Calculated properties

Experimentally, bulk BaCrO4 (Pnma) has a band gap of 2.63 eV (powder, UV-visible diffuse reflectance).
Q: What does DFT-HSE06 give for a (110)-oriented surface of barium chromate (space group I4_1/amd) (film thickness 11.1 Å)?
A: The calculated smallest direct gap is 3.961 eV.

Task: estimate the DFT-PBEsol result for Y2CuAl3 (space group Cm).
Answer: density of states within about 0.2 eV of the Fermi level 0.675 states/eV per atom, shear modulus (Hill average) 53.72 GPa, Young's modulus (Hill average) 132.4 GPa, Poisson's ratio (Hill average) 0.233, longitudinal speed of sound in a polycrystal 5.851 km/s and transverse speed of sound in a polycrystal 3.453 km/s

Q: What does DFT-PBEsol give for Rh-site Fe in Y2IrRh (space group P4/mmm) (substitution level 1/8)?
A: The substitution energy is 2.1 eV.

Task: estimate the DFT-r2SCAN result for a neutral Y vacancy in Na2YTlBr6 (space group R3) (40-atom cell).
Answer: calculated widest gap near the Fermi level 3.252 eV and calculated gap between filled and empty levels 0.000 eV

Q: What does r2SCAN+SOC give for a (001)-oriented surface of NbGe (space group P2_13) (film thickness 7.6 Å)?
A: The surface energy is 1.8 J/m².

Q: What does DFT-PBEsol give for neutral N in an interstitial position in MnPt7Ge2Bi2 (space group I4/mmm) (relative to the pure elements, supercell of 24 atoms)?
A: The formation energy is 1.6 eV.

Task: estimate the DFT-r2SCAN result for neutral antisite Co on the Pt sublattice (5-fold site) in Ca2CoPt3Si4 (space group P-4m2) (30-atom host supercell).
Answer: density of states within about 0.4 eV of the Fermi level 0.461 states/eV per atom, spin polarisation near the Fermi level 1.62 % and largest spin moment on one atom 1.020 μB

Task: estimate the DFT-PBEsol result for the (10-10) surface of Na3Sr3Sb2Bi (space group P-62m) (7.1 Å film).
Answer: electron affinity 2.8 eV

Task: estimate the PET-OMAD-S (machine-learned potential) result for Ti8NbWN10 (space group Cmmm).
Answer: shear modulus (Hill average) 150.1 GPa, Young's modulus (Hill average) 384.0 GPa, highest zone-centre vibration of the computed cell 610.6 cm⁻¹, Poisson's ratio (Hill average) 0.280, longitudinal speed of sound in a polycrystal 8.370 km/s and transverse speed of sound in a polycrystal 4.630 km/s

Task: estimate the r2SCAN+D3(BJ) result for HfTaS2Se2 (space group C2/m).
Answer: density of states within about 0.4 eV of the Fermi level 0.360 states/eV per atom

Q: What does DFT-r2SCAN give for a (100)-oriented surface of rubidium hydrosulfide (space group Cmcm) (film thickness 7.3 Å)?
A: The surface energy is 0.2 J/m².

Q: What does DFT-HSE06 give for a (110)-oriented surface of Hf2VC3 (space group I4/mmm) (film thickness 9.0 Å) (remark: doubtful: it includes the strain energy of another functional's geometry)?
A: The surface energy is 1.3 J/m².

Q: What does DFT (LDA) give for GeTe2 (space group P-3m1)?
A: The volume is 27 Å³ per atom.

Task: estimate the DFT (LDA) result for Na-site Mg in Rb2NaAsF6 (space group Fm-3m) (substitution level 1/4).
Answer: calculated widest gap near the Fermi level 3.041 eV and calculated gap between filled and empty levels 0.000 eV

Q: What does MS0 give for a (10-10)-oriented surface of LaRhIn (space group P-62m) (film thickness 13.1 Å) (remark: doubtful: it includes the strain energy of another functional's geometry)?
A: The surface energy is 1.1 J/m².

Q: What does DFT-PBEsol give for the (10-10) surface of CdCo2F6 (space group P-31m) (17.9 Å film)?
A: The largest spin moment on one atom is 2.626 μB.